How well do first-principles methods describe LiAlCl4 (P21/c)?

Volume
- measured: 24.63 Å³/atom (diffraction)
- calculated, r²SCAN+rVV10: 23.22 Å³/atom
- calculated, r²SCAN0: 24.55 Å³/atom
- calculated, r²SCAN: 24.63 Å³/atom